Simulation summary

Q: What does PBE0 give for K2NiF4-type dicalcium silicate ((100)-plane biaxial strain: +1%)?
A: The V/N is 11 A^3/atom.
As measured, unstrained Ca2SiO4 (P21/c) has a volume of 12.38 Å³/atom (diffraction).

Q: What does HSE06 give for Hf2TaIr (P4/mmm)?
A: The near-Fermi-level density of states (DOS, window half-width ≈ 0.2 eV) is 0.600 states/eV per atom and the average v_F is 5.265 10⁵ m/s.

Q: What does PET-OMat-S (machine-learned potential) give for SrMgAuSi2 (I-4m2)?
A: The formation energy from the elements is -0.5 eV/atom.

Task: estimate the PBEsol result for In3AuO6 (P-1).
Answer: transverse acoustic velocity v_T in polycrystalline form 2.580 km/s and Debye temperature from elastic wave velocities 373.2 K

Q: What does r2SCAN give for RbNaAu4P2 (I-4) (remark: without LO-TO splitting)?
A: The ω_max(Γ) is 467 cm^-1.

Q: What does HSEsol+SOC give for Cd2Zn3Se4Te (Imm2) (in the unit cell of Mg2Zn3Se4Te)?
A: The computed band-gap energy is 1.3 eV.

Q: What does PBE0 give for TiSeHI (R3m)?
A: The computed minimum direct band gap is 2.789 eV.

Q: What does HSE06 give for HgSc4As4Se (R3m)?
A: The computed minimum direct band gap is 2.203 eV.

Task: estimate the PBEsol+D3(BJ) result for wurtzite AlP (P63mc) (at 1.5 GPa).
Answer: computed band-gap energy 1.9 eV
Experiment gives AlP (zincblende, F-43m) at ambient pressure a band gap of 2.45 eV (298 K, indirect).

Task: estimate the LDA result for Mg2Hg4Se5Te (P3m1) (remark: doubtful: it includes the strain energy of another functional's geometry).
Answer: formation energy from the elements -0.5 eV/atom

Q: What does HSEsol+SOC give for K2LiTlCl6 (Fm-3m)?
A: The computed band-gap energy is 2.8 eV.

Q: What does r2SCAN give for TiRhAs (F-43m)?
A: The V/N is 17 A^3/atom.
Measurements on TiRhAs (Pnma) find a volume of 14.88 Å³/atom (diffraction).